Calculated properties

Mo2NiPt (Pmmm, #47)
functional: vdW-DF-cx
formation energy from the elements: -0.15 eV/atom

AsGa2In2P2Sb (Pmm2, #25)
functional: PBE+D3(BJ)
remark: doubtful: it includes the strain energy of another functional's geometry
formation energy from the elements: -0.18 eV/atom

HfO5S (Pnma, #62)
functional: DFT-LDA
remark: doubtful: it includes the strain energy of another functional's geometry
formation energy from the elements: -2.65 eV/atom

As3Ga2In2Sb (R3m, #160)
functional: PET-OMat-S (machine-learned potential)
formation energy from the elements: -0.19 eV/atom

Hg7SSeTe5 (Cm, #8)
functional: PET-MAD-S 1.6 (machine-learned potential)
formation energy from the elements: -0.21 eV/atom

rock-salt LaTe (Fm-3m)
functional: r²SCAN
formation energy from the elements: -1.84 eV/atom
measured: formation enthalpy = -279.2 kJ/mol (298 K, Knudsen effusion mass spectrometry)

InLi3Se2 (Cmme, #67)
functional: GGA-PBEsol
formation energy from the elements: -0.63 eV/atom

rubidium cadmium bromide (RbCdBr3) (P63mc, #186)
functional: SevenNet-0 (machine-learned potential)
formation energy from the elements: -1.35 eV/atom
measured: RbCdBr3 (Pnma): formation enthalpy = -727 kJ/mol (by solution calorimetry)

B1 tantalum carbide
functional: AM05
formation energy from the elements: -0.65 eV/atom
measured: formation enthalpy = -34.3 kcal/mol (298 K)

A15 V3Pt (Pm-3n)
functional: GGA-PBEsol
formation energy from the elements: -0.45 eV/atom

vanadium pentoxide (V2O5) (Cmmm, #65)
functional: r²SCAN
remark: doubtful: it includes the strain energy of another functional's geometry
formation energy from the elements: -2.31 eV/atom
measured: V2O5 (Pmmn): formation enthalpy = -1552 kJ/mol (298 K)

BCoNi (Fmmm, #69)
functional: r²SCAN
remark: doubtful: it includes the strain energy of another functional's geometry
formation energy from the elements: -0.22 eV/atom

Co3Cu3Ni2 (Pmm2, #25)
functional: PET-OMat-S (machine-learned potential)
formation energy from the elements: 0.10 eV/atom

S2Se2Te2Ti3 (C2/m, #12)
functional: PET-MAD-S 1.6 (machine-learned potential)
remark: doubtful: it includes the strain energy of another functional's geometry
formation energy from the elements: -1.23 eV/atom

Cs2Mg5SnV2 (I4/mmm, #139)
functional: GGA-PBE
formation energy from the elements: 0.48 eV/atom

Al2AsGaSb2 (P3m1, #156)
functional: PET-OMat-S (machine-learned potential)
formation energy from the elements: -0.19 eV/atom

Re2Ag (Fmmm)
functional: PET-OMAD-S (machine-learned potential)
formation energy from the elements: 0.42 eV/atom

AsCo2Cu2 (P2, #3)
functional: GGA-PBE
formation energy from the elements: 0.17 eV/atom

SnO2 (I-4)
functional: MACE-MPA-0 (machine-learned potential)
formation energy from the elements: -1.48 eV/atom
measured: SnO2 (tetragonal, P42/mnm): formation enthalpy = -580.7 kJ/mol (298 K)

Au2CsI3 (Cmcm, #63)
functional: GGA-PBE
formation energy from the elements: -0.61 eV/atom

LaO7ScSi2 (C2, #5)
functional: DFT-LDA
remark: doubtful: it includes the strain energy of another functional's geometry
formation energy from the elements: -3.56 eV/atom

AlPPd2Ti2 (R3m, #160)
functional: r²SCAN
formation energy from the elements: -0.68 eV/atom

Al15AuFe4La5 (I4mm, #107)
functional: GGA-PBE
formation energy from the elements: -0.36 eV/atom

Br6Cs2CuIn (P4/mmm, #123)
functional: SevenNet-l3i5 (machine-learned potential)
formation energy from the elements: -1.17 eV/atom